Calculated properties

Q: What does PBEsol give for orthorhombic hafnium disulphide (HfS₂) [#61]?
A: The ΔEf is -1.52 eV atom⁻¹.

Task: estimate the r2SCAN+rVV10+SOC result for monoclinic potassium sodium zinc selenide (K₃NaZn₂Se₄) [#8].
Answer: ΔEf -1.18 eV atom⁻¹

Q: What does LDA give for trigonal GaAl₃N₂P₂ [#156] (remark: doubtful: it includes the strain energy of another functional's geometry)?
A: The ΔEf is -0.62 eV atom⁻¹.

Q: What does LDA give for stannite Cu₂HgSnS₄?
A: The ΔEf is -0.43 eV atom⁻¹.

Task: estimate the PET-OMat-S (machine-learned potential) result for tetragonal zinc copper silicide (Zn₄CuSi) [#123].
Answer: ΔEf 0.08 eV atom⁻¹

Task: estimate the SOGGA result for rhombohedral dimolybdenum nitride (Mo₂N) [#166].
Answer: ΔEf -0.41 eV atom⁻¹
As measured, Mo2N (I41/amd) has a formation enthalpy of -81.9 kJ/mol (at 298 K, by combustion calorimetry).

Q: What does PBEsol give for Au3Ni [P63/mmc]?
A: The ΔEf is 0.08 eV atom⁻¹.

Q: What does rev-vdW-DF2 give for monoclinic WMoTeSe₃ [#6]?
A: The ΔEf is -0.45 eV atom⁻¹.

Task: estimate the HSE06 result for tetragonal Ta-Ti-Rh compound Ta₃TiRh₄ [#139].
Answer: ΔEf -0.66 eV atom⁻¹

Q: What does PBEsol give for hexagonal Hf₄AlB₂Te [#187]?
A: The ΔEf is -0.57 eV atom⁻¹.

Task: estimate the HSE06 result for orthorhombic magnesium palladium oxide (Mg₂PdO₄) [#65].
Answer: ΔEf -1.83 eV atom⁻¹

Q: What does MACE-MPA-0+D3(BJ) (machine-learned potential) give for orthorhombic cesium metaphosphate (CsPO₃) [#71]?
A: The ΔEf is -2.38 eV atom⁻¹.
In experiments on CsPO3 (phase not stated), the formation enthalpy is -296.7 kcal/mol (298 K).

Task: estimate the PET-OMAD-S+D3(BJ) (machine-learned potential) result for orthorhombic scandium gallium nitride (ScGa₂N₃) [#36].
Answer: ΔEf -1.04 eV atom⁻¹

Q: What does vdW-DF2 give for trigonal Ti₃PtS₃Se₅ [#156]?
A: The ΔEf is -1.02 eV atom⁻¹.

Task: estimate the r2SCAN+rVV10 result for hexagonal hafnium scandium boride (HfScB₄) [#191] (2/2 superlattice).
Answer: ΔEf -1.02 eV atom⁻¹

Q: What does PBEsol give for monoclinic zirconium titanium vanadium nitride (ZrTiV₂N₂) [#6]?
A: The ΔEf is -1.18 eV atom⁻¹.

Q: What does PBEsol give for Ta2HfSi3C6 [P3m1]?
A: The ΔEf is 0.02 eV atom⁻¹.

Q: What does rVV10 give for Pt3TeSe5 [R3]?
A: The ΔEf is -0.35 eV atom⁻¹.

Q: What does PBEsol give for triclinic ordered Ga₂Te₁.₅Se₁.₅ [#1]?
A: The ΔEf is -0.41 eV atom⁻¹.

Task: estimate the SCAN+rVV10 result for cubic tantalum ruthenium phosphide (TaRuP) [#216].
Answer: ΔEf -0.63 eV atom⁻¹

Task: estimate the SevenNet-0 (machine-learned potential) result for tetragonal ordered GeAs₀.₂₅P₀.₇₅ [#107].
Answer: ΔEf 0.01 eV atom⁻¹

Task: estimate the r2SCAN result for TiZr2Si2 [P4/mbm].
Answer: ΔEf -0.90 eV atom⁻¹

Q: What does SevenNet-l3i5 (machine-learned potential) give for monoclinic AsTaO₄ [#8]?
A: The ΔEf is -2.05 eV atom⁻¹.

Q: What does PET-OMAD-S (machine-learned potential) give for tetragonal In₂SbBi [#122]?
A: The ΔEf is -0.01 eV atom⁻¹.